AlSb in F-43m by optB86b-vdW -> calculated smallest direct gap 1.541 eV; vs experiment: smallest direct gap 2.15 eV
beta-GaAlO₃ by PBEsol -> calculated smallest direct gap 3.209 eV; vs experiment: GaAlO3 (alloy, R-3c): band gap 6.45 eV (film, XPS energy-loss onset)
NaLiSe in F-43m by HSE06@PBE -> calculated smallest direct gap 3.354 eV
MgZnSe₂ in R-3m, (10-10) surface, t_film = 5.5 Å by HSEsol -> calculated smallest direct gap 1.920 eV
Sr₂MgH₆, film with its surfaces parallel to the (10-10) planes, thickness ≈ 9 Å, indices referred to the ordered cell by HSE06@PBE -> calculated smallest direct gap 2.422 eV
tetragonal bismuthyl chloride in P4/nmm, free-standing 2D crystal, 2 layers thick by HSE06@PBE -> calculated smallest direct gap 4.314 eV; vs experiment: bulk BiOCl (P4/nmm): smallest direct gap 3.5 eV (298 K, optical absorption)
CdZnS2 in R3m by PBEsol -> calculated smallest direct gap 1.250 eV
Ga₃AlN₄ in P3m1, (11-20) surface, t_film = 6.4 Å by GLLB-SC -> calculated smallest direct gap 3.827 eV; vs experiment: Ga3AlN4 (alloy, P63mc): band gap 3.95 eV (film, 106 nm, 300 K, spectroscopic ellipsometry)
rock-salt ZnO in Fm-3m by SCAN -> calculated smallest direct gap 2.834 eV; vs experiment: ZnO (P63mc): band gap 3.25 eV
rock-salt yttrium(III) nitride by HSE06@PBE -> calculated smallest direct gap 1.650 eV; vs experiment: smallest direct gap 1.45 eV (powder, optical absorption edge)
K2S in Fm-3m, (111) surface, 4.3 Å film by HSEsol -> calculated smallest direct gap 2.868 eV
SnSi3 in Cmcm, (001) surface, 8.0 Å film, hydrogen-capped by LDA -> calculated smallest direct gap 1.096 eV